Computed values

| crystal | symmetry | case | method | remark | result | experiment |
|---|---|---|---|---|---|---|
| orthorhombic Ru$_3$Mn | Cmmm | lattice fixed to that of MnFe$_3$ | PBE | - | mean distance to the nearest neighbour 2.386 Å; mean distance from the Ru site to its 8 nearest neighbours 2.460 Å | - |
| tetragonal PbCr$_3$P | P-42$_1$m | - | LDA | doubtful | calculated band gap 0.00 eV | - |
| NiCo2CuAl2 | P-4m2 | - | PET-OMat-S (machine-learned potential) | - | volume 14.3 Å³/atom | - |
| rhombohedral BiLiO$_2$ | R-3m | - | HSE06@PBE | - | calculated band gap 2.15 eV | - |
| rhombohedral Sn$_2$CuAgNi$_4$ | R-3m | uniaxial [0001] strain of +1.5% | PBEsol | - | density of states within about 0.2 eV of the Fermi level 0.524 states/eV per atom; energy relative to the unstrained cell 1.725 meV/atom; uniaxial stress, positive in tension 2.826 GPa | - |
| orthorhombic Bi$_2$Y | Cmce | under +5.4% shear between [001] and [100] | PBE | - | density of states within about 0.4 eV of the Fermi level 0.439 states/eV per atom; energy relative to the unstrained cell 2.178 meV/atom; shear stress 0.267 GPa | - |
| rock-salt nickelous oxide | - | -3% biaxial strain in (110), no Poisson relaxation | MACE-MPA-0 (machine-learned potential) | - | energy relative to the unstrained cell 25.51 meV/atom; mean in-plane stress, positive in tension -14.90 GPa | - |
| C (carbon) | - | isolated sheet, in-plane uniaxial ε = +1%, ⊥ shortest lattice translation | revPBE | doubtful: the k-mesh, or the interpolation on it, may be too coarse | energy relative to the unstrained cell 1.864 meV/atom; uniaxial stress, positive in tension 3.055 N/m | - |
| monoclinic VNbTi$_2$O$_8$ | C2/m | - | SCAN | - | largest spin moment on one atom 1.711 μB | - |
| rhombohedral Hg$_5$Cd$_2$Se$_7$ | R3m | - | PET-MAD-S 1.6 (machine-learned potential) | - | energy of formation -0.40 eV/atom | - |
| Zn2GeSiN4 | P21 | +2.25% shear strain between [001] and [010] | PBE | - | mean electron mass 0.27 m_e | - |
| NaCl-type gallium monoarsenide | - | - | LDA | - | density of states within about 0.2 eV of the Fermi level 0.530 states/eV per atom; mean Fermi velocity 9.826 10⁵ m/s; energy relative to the zinc blende structure 277.2 meV/atom | - |
| rhombohedral Zn$_4$MgS$_5$ | R3m | at a pressure of 16 GPa | mBJ | - | mean electron mass 0.45 m_e | - |
| trigonal NbTaCN | P31m | - | PET-OMAD-S (machine-learned potential) | - | elastic constant C44 144.0 GPa; Poisson's ratio (Hill average) 0.262; longitudinal speed of sound in a polycrystal 6.649 km/s; transverse speed of sound in a polycrystal 3.779 km/s; elastic Debye temperature 563.1 K | - |
| orthorhombic ZrSi$_2$O$_6$ | C222 | at a pressure of 6 GPa | r2SCAN | - | calculated smallest direct gap 5.830 eV | - |
| tetragonal In$_2$Sc$_3$N$_5$ | I4/mmm | ε$_{biax}$ = +1.5% in the (110) plane | MACE-MPA-0 (machine-learned potential) | - | volume 12.4 Å³/atom | - |
| theta-aluminum(III) oxide | C2/m | uniaxial [001] strain of +1.2% | PBEsol | - | lattice constant a 11.73 Å; lattice constant b 2.921 Å; lattice constant c 5.705 Å; density 3.577 g/cm³; mean distance to the nearest neighbour 1.794 Å; shortest distance from Al to its first shell of neighbours 1.763 Å | Al2O3 (C2/m): a = 11.86, c = 5.63 Å (powder, X-ray diffraction, on the paper's own axes); unstrained Al2O3 (θ, monoclinic, C2/m): density 3.56 g/cm³ |
| monoclinic Bi$_2$SbGaTe$_6$ | Cm | ε$_{biax}$ = +0.75% in the (100) plane | rev-vdW-DF2 | - | lattice constant a 20.31 Å; lattice constant b 4.319 Å; lattice constant c 7.546 Å; density 6.974 g/cm³; mean distance to the nearest neighbour 2.968 Å; shortest distance from Sb to its first shell of neighbours 2.980 Å | - |
| hexagonal PtBaGe | P-6m2 | - | PBE | - | density of states within about 0.2 eV of the Fermi level 0.884 states/eV per atom | - |
| orthorhombic Ni$_2$FePt | Pmmm | lattice fixed to that of MnFeNi$_2$ | PBEsol | - | net moment 0.00 μB/atom | - |
| NiV$_2$S$_5$ | - | isolated sheet, lattice fixed to that of Ta$_2$NiS$_5$ | PBE | - | ionization energy 5.79 eV | - |
| cubic Ge$_7$C | P-43m | - | GFN1-xTB (tight binding) | - | bulk modulus 84 GPa | - |
| SnSi2CGe2 | P3m1 | -2% uniaxial strain along [0001] | PET-OMat-S (machine-learned potential) | - | volume 19.8 Å³/atom | - |
| ScInAlN3 | P3m1 | - | PET-MAD-S 1.6 (machine-learned potential) | - | volume 10.7 Å³/atom | - |
| galena (lead monosulfide) | Fm-3m | - | vdW-DF-cx | - | Poisson's ratio (Hill average) 0.267; longitudinal speed of sound in a polycrystal 3.657 km/s; transverse speed of sound in a polycrystal 2.062 km/s; elastic Debye temperature 229.0 K | Poisson's ratio 0.267 (isotropic-solid value), longitudinal speed of sound 3460 m/s (NaCl type), transverse speed of sound 1840 m/s, or 1.84 km/s (cubic, 298 K), Debye temperature 227 K (200 K, calorimetric) |
| orthorhombic NbZrSi$_4$ | Amm2 | - | PBEsol | - | volume 15.5 Å³/atom | - |
| tetragonal Sn$_2$STe | P4/mmm | at a pressure of 0.5 GPa | r2SCAN | - | volume 28.4 Å³/atom | - |
| 8H-ZnS | P63mc | +2% biaxial strain in the (0001) plane, other dimensions held | Stillinger-Weber (force field) | - | energy relative to the unstrained cell 7.613 meV/atom; mean in-plane stress, positive in tension 2.985 GPa | - |
| tetragonal Cr$_2$SSe | P4mm | lattice fixed to that of Fe$_2$SSe | rev-vdW-DF2 | doubtful | net moment 0.22 μB/atom | - |
| tetragonal NiCoFe | I4mm | - | r2SCAN | - | density of states within about 0.2 eV of the Fermi level 0.801 states/eV per atom; mean Fermi velocity 3.262 10⁵ m/s; spin polarisation near the Fermi level -69.16 %; largest spin moment on one atom 2.821 μB | - |
| trigonal Pb$_4$Sn$_4$C$_5$Ge$_3$ | P3m1 | - | rev-vdW-DF2 | - | density of states within about 0.4 eV of the Fermi level 0.310 states/eV per atom | - |
| orthorhombic B$_4$N$_3$Sb | Pmm2 | - | PBE+D3(BJ) | - | energy of formation 0.15 eV/atom | - |